DFT results

Task: estimate the hybrid DFT (HSE06) result for Li8Po3Te (space group Pm-3m).
Answer: atomic volume 24.2 A^3/atom

Task: estimate the EAM (force field) result for the W-Ag-Cu-Al compound W2AgCuAl8 (space group P312) (remark: doubtful: it relaxed to a cell whose proportions differ from the given one's by over 8%).
Answer: atomic volume 16.5 A^3/atom

Q: What does SevenNet-0 (machine-learned potential) give for Al4AsO3 (space group I4/mmm)?
A: The atomic volume is 12.8 A^3/atom.

Task: estimate the DFT (r2SCAN) result for TiTa4NbC6 (space group P3m1).
Answer: atomic volume 11.0 A^3/atom

Task: estimate the DFT (r2SCAN) result for Ga2Al2PSb3 (space group Amm2).
Answer: atomic volume 26.8 A^3/atom

Q: What does r²SCAN+SOC give for Al4Se3STe2 (space group C2)?
A: The atomic volume is 26.0 A^3/atom.

Q: What does DFT (r2SCAN) give for CaNiPN (space group P4/nmm)?
A: The atomic volume is 13.4 A^3/atom.

Task: estimate the DFT (r2SCAN) result for vanadium tungsten niobium silicide (VW2NbSi4) (space group Pmm2).
Answer: atomic volume 14.7 A^3/atom

Q: What does PET-OMat-S (machine-learned potential) give for the Ta-Pd compound Ta2Pd (space group I4/mmm)?
A: The atomic volume is 17.1 A^3/atom.

Task: estimate the HSE03+SOC result for HfIr2Ga (space group I4/mmm) (-0.8% biaxial strain in the (001) plane).
Answer: atomic volume 15.4 A^3/atom

Q: What does TM give for magnesium mercury telluride (MgHg2Te3) (space group Cmc21)?
A: The atomic volume is 34.2 A^3/atom.

Task: estimate the HSE06+D3(BJ) result for Ti2SnSSe5 (space group P3m1).
Answer: atomic volume 21.5 A^3/atom

Q: What does MACE-MPA-0 (machine-learned potential) give for the V-Ru compound V2Ru (space group C2/m)?
A: The atomic volume is 13.5 A^3/atom.

Q: What does r²SCAN+D3(BJ) give for copper sulfide (CuS2) (space group Pnnm)?
A: The atomic volume is 16.0 A^3/atom.
As measured, CuS2 (P21) has a volume of 15.50 Å³/atom (293 K, diffraction).

Q: What does DFT-LDA give for the Ag-Sn compound AgSn2 (space group Fm-3m)?
A: The atomic volume is 24.1 A^3/atom.

Task: estimate the DFT (PBEsol) result for the Ru-Cu compound RuCu8 (space group I4/mmm) (at 3 GPa).
Answer: atomic volume 11.4 A^3/atom